We ran DFT (r2SCAN) on Au₆Cu₃Ga₂ (P1̄) and found that its unit-cell parameter a is 4.923 Å, its lattice parameter b is 6.157 Å and its unit-cell parameter c is 6.518 Å. When Rh₄Pt₅ (I4/mmm) is calculated with DFT (r2SCAN), the unit-cell parameter a is 8.231 Å, the unit-cell parameter c is 3.876 Å, the crystal density is 17.54 g cm⁻³, the average nearest-neighbour interatomic distance is 2.723 Å and the separation of the closest pair of atoms is 2.717 Å. We ran DFT (r2SCAN) on Hf₂CuZn₆ (P3̄m1) and found that its unit-cell parameter a is 5.350 Å, its unit-cell parameter c is 5.581 Å, its crystal density is 9.755 g cm⁻³, its average nearest-neighbour interatomic distance is 2.538 Å and its separation of the closest pair of atoms is 2.435 Å. We ran DFT (r2SCAN) on Si substituting for P in Ba4Au2AsP (P2/m) (1 in 4) and found that its unit-cell parameter a is 8.092 Å, its lattice parameter b is 4.809 Å, its unit-cell parameter c is 8.242 Å, its mean dopant-site bond length (CN = 6) is 3.327 Å and its per-atom volume change ΔV/V_0 is 0.522 %. We ran DFT (r2SCAN) on silicon substituting for aluminum (Si_Al) (site 2 of 3) in Sr₂AuAg₃Al₄ (C222) (1 in 12) and found that its unit-cell parameter a is 6.305 Å, its lattice parameter b is 6.298 Å, its unit-cell parameter c is 10.93 Å, its mean dopant-site bond length (CN = 4) is 2.631 Å and its per-atom volume change ΔV/V_0 is -0.578 %. When W₂AgCuAl₈ (P312) is calculated with DFT (r2SCAN), the unit-cell parameter a is 4.960 Å and the unit-cell parameter c is 8.543 Å. When platinum substituting for lithium (Pt_Li) in trirutile lithium hexafluorogermanate (1 in 8) is calculated with DFT (r2SCAN), the unit-cell parameter a is 4.634 Å, the unit-cell parameter c is 9.168 Å, the mean dopant-site bond length (CN = 6) is 2.337 Å and the per-atom volume change ΔV/V_0 is 8.159 %. We ran r²SCAN+D3(BJ) on Zr₃S₅Se (P1) and found that its unit-cell parameter a is 3.691 Å, its lattice parameter b is 5.920 Å and its unit-cell parameter c is 9.758 Å. When Y3Sc3RhSi2 (P-62m) is calculated with DFT (r2SCAN), the unit-cell parameter a is 7.481 Å, the unit-cell parameter c is 4.201 Å, the crystal density is 4.573 g cm⁻³, the average nearest-neighbour interatomic distance is 2.903 Å and the average nearest-neighbor distance around Si (CN = 9) is 3.018 Å. We ran DFT (r2SCAN) on indium substituting for zinc (In_Zn) (site 3 of 3) in Cd₃Zn₃S₄Te₂ (P3m1) (1 in 12) and found that its unit-cell parameter a is 4.187 Å, its unit-cell parameter c is 20.44 Å, its mean dopant-site bond length (CN = 4) is 2.711 Å and its per-atom volume change ΔV/V_0 is 1.855 %. When beta-magnesium silicide is calculated with DFT (PBEsol), the unit-cell parameter a is 6.322 Å. When it is measured, a = 6.338 Å (300 K). We ran DFT (r2SCAN) on chlorine substituting for oxygen (Cl_O) in KCdCO₃F (P6̄c2) (1 in 18) and found that its unit-cell parameter a is 5.237 Å, its unit-cell parameter c is 8.883 Å, its average distance from the impurity site to its closest neighbour is 1.916 Å and its per-atom volume change ΔV/V_0 is 4.505 %. When Sc₃NiIn₂ (P4/mmm) is calculated with DFT (PBEsol), the unit-cell parameter a is 3.187 Å, the unit-cell parameter c is 11.54 Å, the crystal density is 5.995 g cm⁻³, the average nearest-neighbour interatomic distance is 2.899 Å and the average nearest-neighbor distance around Ni (CN = 8) is 2.712 Å. We ran DFT (r2SCAN) on Nb₂SiC (P6₃/mmc) and found that its unit-cell parameter a is 3.233 Å, its unit-cell parameter c is 12.30 Å, its crystal density is 6.738 g cm⁻³, its average nearest-neighbour interatomic distance is 2.324 Å and its average nearest-neighbor distance around Si (CN = 12) is 2.943 Å. We ran DFT (PBEsol) on AuSn3 (C2) and found that its unit-cell parameter a is 12.92 Å, its lattice parameter b is 11.62 Å and its unit-cell parameter c is 5.657 Å. We ran DFT (r2SCAN) on Hf substituting for Mo in Ta7Mo (P4/mmm) (1 in 4) and found that its unit-cell parameter a is 4.658 Å, its unit-cell parameter c is 6.597 Å, its mean dopant-site bond length (CN = 8) is 2.917 Å and its per-atom volume change ΔV/V_0 is 1.115 %. When hexagonal niobium diboride is calculated with DFT (r2SCAN), the unit-cell parameter a is 3.101 Å, the unit-cell parameter c is 3.325 Å, the crystal density is 6.869 g cm⁻³, the average nearest-neighbour interatomic distance is 2.008 Å and the average nearest-neighbor distance around Nb (CN = 12) is 2.443 Å. When NbB2 (P6/mmm) is measured, a = 3.09, c = 3.3 Å (hexagonal) and the density is 6.8 g/cm³ (hexagonal, 298 K). We ran DFT (PBEsol) on Cr3CN (Cmcm) and found that its unit-cell parameter a is 2.753 Å, its lattice parameter b is 9.114 Å, its unit-cell parameter c is 6.817 Å, its crystal density is 7.068 g cm⁻³, its average nearest-neighbour interatomic distance is 1.950 Å and its average nearest-neighbor distance around Cr (CN = 4) is 1.995 Å. When eta-AuSn₄ (Ccce) is calculated with DFT (r2SCAN), the unit-cell parameter a is 6.493 Å, the lattice parameter b is 12.04 Å, the unit-cell parameter c is 6.535 Å, the crystal density is 8.737 g cm⁻³, the average nearest-neighbour interatomic distance is 2.892 Å and the separation of the closest pair of atoms is 2.892 Å. Measurements on AuSn4 (Ccce) find a = 6.516 Å (298 K, Bond X-ray diffractometry, on the paper's own axes). Measurements on AuSn4 (η, PtSn4 type, Aea2) find a density of 9.2 g/cm³. We ran DFT (r2SCAN) on IrRh₄In₅ (P4/mmm) and found that its unit-cell parameter a is 3.132 Å, its unit-cell parameter c is 16.82 Å, its crystal density is 11.85 g cm⁻³, its average nearest-neighbour interatomic distance is 2.777 Å and its separation of the closest pair of atoms is 2.771 Å. We ran DFT (r2SCAN) on platinum substituting for gold (Pt_Au) (next to 6 Au and 6 Cu) in Au₇Cu₂ (P3̄1m) (1 in 21) and found that its unit-cell parameter a is 4.960 Å, its unit-cell parameter c is 6.882 Å, its mean dopant-site bond length (CN = 12) is 2.779 Å and its per-atom volume change ΔV/V_0 is -0.589 %. We ran DFT (r2SCAN) on silicon at a substitutional site (Si_Pd) in face-centered cubic palladium (1 in 27) and found that its unit-cell parameter a is 3.896 Å, its mean dopant-site bond length (CN = 12) is 2.710 Å and its per-atom volume change ΔV/V_0 is -0.788 %. We ran DFT (r2SCAN) on an isolated sheet of Zn₂In₂S₅ and found that its unit-cell parameter a is 3.869 Å and its vertical distance between the top and bottom atoms is 12.65 Å. We ran DFT (r2SCAN) on Rh substituting for Ge in A15 V3Ge (Pm-3n) (1 in 8) and found that its unit-cell parameter a is 4.735 Å, its mean dopant-site bond length (CN = 12) is 2.661 Å and its per-atom volume change ΔV/V_0 is -0.076 %. We ran DFT (r2SCAN) on Rh₃NiB₂ (C2/m) and found that its unit-cell parameter a is 11.96 Å, its lattice parameter b is 3.264 Å, its unit-cell parameter c is 7.525 Å, its crystal density is 9.550 g cm⁻³, its average nearest-neighbour interatomic distance is 2.096 Å and its β (conventional cell) is 112.9 degrees. We ran r²SCAN+D3(BJ) on Ga6Te3SeS2 (Cm) and found that its unit-cell parameter a is 17.51 Å, its lattice parameter b is 3.878 Å, its unit-cell parameter c is 10.07 Å, its crystal density is 4.788 g cm⁻³, its average nearest-neighbour interatomic distance is 2.450 Å and its β (conventional cell) is 106.6 degrees. We ran DFT (r2SCAN) on Ca₃La₃Pd₄ (C2) and found that its unit-cell parameter a is 11.22 Å, its lattice parameter b is 11.46 Å and its unit-cell parameter c is 4.171 Å. When arsenic substituting for sulfur (As_S) (site 1 of 5) in 15R-zinc sulphide (1 in 15) is calculated with DFT (r2SCAN), the unit-cell parameter a is 3.807 Å, the unit-cell parameter c is 47.24 Å, the mean dopant-site bond length (CN = 4) is 2.393 Å and the per-atom volume change ΔV/V_0 is 0.927 %. We ran DFT (r2SCAN) on scandium substituting for titanium (Sc_Ti) in Ti₃Sn (Pm3̄m) (1 in 24) and found that its unit-cell parameter a is 4.168 Å, its mean dopant-site bond length (CN = 12) is 2.997 Å and its per-atom volume change ΔV/V_0 is 0.945 %. When arsenic substituting for selenium (As_Se) in stannite copper cadmium tin selenide (I4̄2m) (1 in 16) is calculated with DFT (r2SCAN), the unit-cell parameter a is 5.830 Å, the unit-cell parameter c is 11.53 Å, the mean dopant-site bond length (CN = 4) is 2.467 Å and the per-atom volume change ΔV/V_0 is -0.247 %. When palladium substituting for iridium (Pd_Ir) in IrCo₅Al₂ (Amm2) (1 in 4) is calculated with DFT (r2SCAN) (remark: doubtful: the cells may differ in a second way, such as a distortion that only some of them made, so their differences needn't come from the stated change), the unit-cell parameter a is 4.206 Å, the lattice parameter b is 5.021 Å, the unit-cell parameter c is 9.066 Å, the mean dopant-site bond length (CN = 12) is 2.586 Å and the per-atom volume change ΔV/V_0 is 0.309 %. When arsenic substituting for germanium (As_Ge) in Ti₂Co₃Ge (P6₃/mmc) (1 in 6) is calculated with DFT (r2SCAN), the unit-cell parameter a is 4.818 Å, the unit-cell parameter c is 7.427 Å, the mean dopant-site bond length (CN = 6) is 2.342 Å and the per-atom volume change ΔV/V_0 is -0.112 %.